Simulation summary

HgZnSe2 (space group R-3m)
functional: r²SCAN
electronic DOS in a window of about ±0.2 eV centered on the Fermi energy: 0.341 states/eV per atom

magnesium zinc oxide Mg2ZnO3 (space group C2/m, #12)
functional: PW91
computed band-gap energy: 3.21 eV

TiHfCN (space group P4/mmm, #123), -2.4% biaxial strain in the (100) plane, other dimensions held
functional: PBE
electronic DOS in a window of about ±0.2 eV centered on the Fermi energy: 0.294 states/eV per atom
average band velocity magnitude at EF: 6.706 10⁵ m/s
energy relative to the unstrained structure: 27.96 meV/atom
mean in-plane stress σ∥ (positive = tensile): -17.35 GPa

indium gallium nitride In2GaN3 (space group P3m1, #156)
functional: PBE+D3
average volume per atom: 14.6 Å3/atom

ruthenium cobalt nickel silicide RuCoNiSi6 (space group P3m1, #156), at 10 GPa
functional: PBE
ΔV/V: -5.407 %

barium aluminum silicide Ba3Al2Si2 (space group Immm, #71)
functional: LDA
average volume per atom: 29.3 Å3/atom
measured: volume 29.86 Å³/atom (diffraction)

sodium bismuth titanate (NaBiTi2O6) (space group P4/mmm, #123)
functional: r²SCAN
conduction-band effective mass: 0.73 m0

ordered In0.4Al0.6Bi (space group R3m, #160)
functional: PW91
average volume per atom: 36.2 Å3/atom

w-aluminum nitride, +2.4% uniaxial strain along [11-20]
functional: PBEsol
remark: without LO-TO splitting
highest phonon wavenumber at q = 0 (without LO–TO splitting): 709 cm-1
measured: AlN (F-43m): highest zone-centre phonon 646 cm⁻¹ (film, infrared spectroscopic ellipsometry)

ordered Sn0.5Ge1.5Pb (space group I-4m2, #119)
functional: PBE
E_f: 0.18 eV per atom

barium manganese antimonide BaMnSb2 (space group I4/mmm, #139), +1.2% biaxial strain in the (100) plane
functional: PBEsol
maximum site-projected spin moment: 3.640 μB
energy relative to the unstrained structure: 1.867 meV/atom
mean in-plane stress σ∥ (positive = tensile): 0.907 GPa
measured: BaMnSb2 (I4/mmm): ordered moment 3.95 μB (for Mn, at 4 K, by neutron diffraction, on a single crystal)

TaNb3C4 (space group C2/m)
functional: r²SCAN
d_min(Ta–first shell): 2.225 angstrom
first-shell Ta bond distance (max.): 2.226 angstrom

ordered InP0.5As0.5 (space group P-4m2, #115), +1.5% uniaxial strain along [001]
functional: GFN1-xTB (tight binding)
average volume per atom: 27.3 Å3/atom

bismuth oxide (Bi2O3) (space group Fd-3m, #227)
functional: LDA
average volume per atom: 16.6 Å3/atom
measured: Bi2O3 (P-421c): volume 16.91 Å³/atom (diffraction)

NbNBr (space group Cmmm, #65)
functional: PET-OMat-S (machine-learned potential)
remark: without LO-TO splitting
highest phonon wavenumber at q = 0 (without LO–TO splitting): 772 cm-1

molybdenum manganese oxide MoMn3O8 (space group P2/m, #10), +1% biaxial strain in the (001) plane
functional: PBE
average volume per atom: 10.0 Å3/atom

MnCoPtNi (space group Pmmm)
functional: vdW-DF-C09
remark: doubtful: it includes the strain energy of another functional's geometry
E_f: -0.10 eV per atom

MnFeNi (space group P3m1)
functional: PET-OMat-S (machine-learned potential)
average volume per atom: 10.7 Å3/atom

Cu2Sb-type dimanganese antimonide, -2.4% biaxial strain in the (001) plane
functional: LDA
net magnetic moment μ: 0.00 μB/atom
measured: unstrained Mn2Sb (P4/nmm): saturation moment per atom 0.624 μB

NaCl-type lanthanum monoselenide
functional: PBEsol
average volume per atom: 27.3 Å3/atom
measured: volume 27.60 Å³/atom (diffraction)

HfSnGe2O8 (space group Cmm2, #35), +1.5% biaxial strain in the (001) plane
functional: PBEsol
lattice constant a: 6.596 angstrom
length of lattice vector b: 6.635 angstrom
unit-cell parameter c: 6.069 angstrom
ρ: 7.133 g cm⁻³
mean nearest-neighbour (NN) spacing: 1.932 angstrom
d_min(Ge–first shell): 1.897 angstrom

In4C2Sn (space group R3m, #160), +1.5% biaxial strain in the (0001) plane
functional: rev-vdW-DF2
average volume per atom: 22.2 Å3/atom

scandium indium aluminum nitride Sc2InAlN4 (space group C2/m, #12)
functional: AM05
remark: doubtful: the k-points may have missed a band edge, or a crossing of bands
directionally averaged hole effective mass (harmonic mean): 0.650 m0

γ-TiCu (space group P4/nmm, #129), at 6 GPa
functional: LDA
average volume per atom: 13.0 Å3/atom
measured: TiCu (P4/nmm) at ambient pressure: volume 14.22 Å³/atom (diffraction)

ordered WS1.5Se0.5, freestanding sheet, +1% biaxial strain in its plane
functional: Stillinger-Weber (force field)
energy relative to the unstrained structure: 2.751 meV/atom
mean in-plane stress (σxx + σyy)/2 (negative in compression): 1.478 N/m

Pb2GaSbO6 (space group P4/mmm)
functional: PBE
ρ: 8.944 g cm⁻³
mean nearest-neighbour (NN) spacing: 2.133 angstrom
lattice constant a: 4.002 angstrom
unit-cell parameter c: 8.137 angstrom
mean bond length between the Sb site and its 6 nearest neighbours: 1.996 angstrom

Au7Cu3 (space group C2), -1.5% biaxial strain in the (100) plane
functional: PBE
average volume per atom: 16.6 Å3/atom

scandium indium nitride Sc2InN3 (space group P-3m1, #164)
functional: GW (G0W0@PBE)
computed band-gap energy: 2.02 eV

yttrium aluminum nitride YAlN2 (space group P3m1, #156), -2.4% biaxial strain in the (0001) plane, other dimensions held
functional: PBE
conduction-band effective mass: 0.36 m0

ordered Hf0.5Ti0.5B (space group Pmc21, #26), +2% uniaxial strain along [100]
functional: PBEsol
first-shell B bond distance (max.): 1.867 angstrom
mean ε_trans: -0.320 %

ordered GaP0.5Sb0.5 (space group P-4m2, #115), P-4m2 order with 50% unlike pairs
functional: PBEsol
relative energy vs. the P-4m2 ordering with 33% heteroatomic pairs: 3.818 meV/atom

barium scandium tantalum oxide Ba2ScTaO6 (space group P4/mmm, #123)
functional: LDA
remark: without LO-TO splitting
highest phonon wavenumber at q = 0 (without LO–TO splitting): 763 cm-1